Benchmark for Hf5Ga3 (P63/mcm)

Formation energy. Measurements give -363.2 kJ/mol, or -0.4705 eV/atom (formation enthalpy, 298 K, direct synthesis calorimetry) and -360 kJ/mol, or -0.47 eV per atom (formation enthalpy, give or take 0.022, by direct synthesis calorimetry). Calculations give -0.513 eV/atom with r2SCAN, -0.438 eV/atom with PBE, -0.526 eV/atom with r2SCAN+rVV10, -0.475 eV/atom with PET-OMAD-S (machine-learned potential) and -0.48 eV/atom with PBEsol.

Lattice constant a. Measurements give 7.96 Å (powder X-ray diffraction). Calculations give 7.943 Å with r2SCAN, 8.023 Å with PBE and 7.939 Å with PBEsol.

Lattice constant c. Measurements give 5.678 Å (powder X-ray diffraction) and 5.677 Å (diffraction). Calculations give 5.711 Å with PBE, 5.674 Å with r2SCAN and 5.631 Å with PBEsol.

Volume. Measurements give 19.48 Å³/atom (diffraction). Calculations give 18.99 Å³/atom with PBEsol, 19.55 Å³/atom with PET-MAD-S 1.6 (machine-learned potential), 19.79 Å³/atom with PBE, 19.1 Å³/atom with PET-OMAD-S (machine-learned potential), 19.41 Å³/atom with r2SCAN, 19.29 Å³/atom with r2SCAN+rVV10, 19.84 Å³/atom with SevenNet-0 (machine-learned potential) and 19.28 Å³/atom with optB86b-vdW.